Calculated properties

Crystal  Space group  Theory  Remark  Formation energy from the elements [eV/atom]  measured
Hf3ZrO8  P1, no. 1  PBEsol  -  -3.54  -
NaLaSe2  R-3m, no. 166  PBEsol+D3(BJ)  -  -1.72  -
Ca2HfZrSbP3  Pm  PBEsol  -  -1.14  -
BaSe2O6  R3, no. 146  SevenNet-0+D3(BJ) (machine-learned potential)  -  -1.15  -
TaCu  P4/nmm  SCAN  doubtful: it includes the strain energy of another functional's geometry  0.16  -
MgHgZnSe3  Cm, no. 8  r2SCAN+D3(BJ)  -  -0.83  -
Ta3In3Al2  P-62m, no. 189  SevenNet-l3i5 (machine-learned potential)  -  0.09  -
lead(IV) sulfide  I4/mcm, no. 140  PET-MAD-S 1.6 (machine-learned potential)  -  -0.43  -
In5AlAs2Sb4  P3m1, no. 156  PBEsol  -  -0.10  -
InSbO4  I41/amd  PBEsol  -  -1.30  -
BaAg2Ge2  I4/mmm, no. 139  RPA@r2SCAN  doubtful: it includes the strain energy of another functional's geometry  -0.31  -
KYLuF7  Amm2, no. 38  SevenNet-0 (machine-learned potential)  -  -3.88  -
rock-salt CaO  Fm-3m  RPA@r2SCAN  -  -3.23  formation enthalpy = -635.09 kJ/mol
RbCdYF6  P312, no. 149  AM05  doubtful: it includes the strain energy of another functional's geometry  -3.11  -
CsRbLi3Br5  Cm  BEEF-vdW  -  -1.83  -
Mg3Ge2ZnO6  Pm  LDA  doubtful: it includes the strain energy of another functional's geometry  -2.17  -
NbB2  Pmmn  r2SCAN+SOC  -  -0.26  NbB2 (P6/mmm): formation enthalpy = -247 kJ/mol (298 K, oxygen bomb calorimetry)
Au5Ge  C2/m, no. 12  BEEF-vdW  doubtful: it relaxed to a cell whose proportions differ from the given one's by over 8%  0.05  -
CaZrSi2O7  C2, no. 5  LDA  doubtful: it includes the strain energy of another functional's geometry  -3.41  -
Cr8AlIn  P-1, no. 2  r2SCAN  not the ground state; doubtful  0.32  -
Ag2CdGeS2Te2  Fmm2, no. 42  SCAN+rVV10  -  -0.25  -
Sn4CGe3  P-4m2, no. 115  PBEsol  -  0.37  -
TaNbVSi6  P2, no. 3  HSE06  -  -0.54  -
NbPd2  Cmcm  rSCAN  doubtful: it includes the strain energy of another functional's geometry  -0.39  -
Cd3InGa8  P-4m2  r2SCAN  -  0.13  -
TiSnS4  P222_1, no. 17  LAK  doubtful: it includes the strain energy of another functional's geometry  -0.90  -
Ca2Rh3As  R-3m, no. 166  SevenNet-l3i5 (machine-learned potential)  -  -0.65  -
cubic barium disilicide  -  HSE06  -  -0.39  BaSi2 (Pnma): formation enthalpy = -36.6 kcal/mol (298 K)
Zr2WTi3  R-3m, no. 166  HSE06  -  0.16  -
Ti2In  Cmcm  LDA  doubtful: it includes the strain energy of another functional's geometry  -0.18  -
CaCuGe  P-6m2  HSE06  doubtful: it includes the strain energy of another functional's geometry  -0.46  -
BaSr3Pt4Ni4  Pmm2, no. 25  MACE-MPA-0 (machine-learned potential)  -  -0.46  -